DFT results

* monoclinic Sc6AsN2S3 in C2/m: r2SCAN meta-GGA mean imaginary part of the interband dielectric function from 800 to 2500 nm 20
* orthorhombic Y2CoIrGa in Imm2: r2SCAN meta-GGA logarithmic volume derivative of the magnetic moment 2.21, K 110 GPa
* LiFeF3 in P21/m: HSE06 hybrid DFT magnitude of the largest Fe magnetic moment within atomic spheres 3.46 μB
* rhombohedral indium oxide: r2SCAN meta-GGA single-crystal elastic constant C11 299 GPa, single-crystal elastic constant C12 158 GPa, single-crystal elastic constant C13 119 GPa, single-crystal elastic constant C33 226 GPa, single-crystal elastic constant C44 66.4 GPa, single-crystal elastic constant C14 8.3 GPa
* orthorhombic SiCl3F in Pnma: r²SCAN+rVV10 Bader volume averaged over Si sites 3.8 Å³, Bader volume averaged over Cl sites 34.7 Å³, Bader volume averaged over F sites 17.4 Å³
* monoclinic tantalum diantimonide in C2/m: r2SCAN meta-GGA calculated SOC-corrected band gap 0.00 eV [measured: band gap = 0 eV (a metal, no gap)]
* hexagonal YHAt2 in P63/mmc: r²SCAN shifted to the HSE06 gap+SOC ordinary refractive index at 589 nm 2.79, refractive index along the c axis at 589 nm 2.76
* tetragonal Sr2CaPt4Ge3 in P-4m2: r2SCAN meta-GGA imaginary part of the dielectric constant due to interband transitions at 0.5 eV 72, imaginary part of the dielectric constant due to interband transitions at 0.75 eV 44, imaginary part of the dielectric constant due to interband transitions at 1 eV 33, imaginary part of the dielectric constant due to interband transitions at 1.25 eV 20, imaginary part of the dielectric constant due to interband transitions at 1.5 eV 17, imaginary part of the dielectric constant due to interband transitions at 2 eV 7.5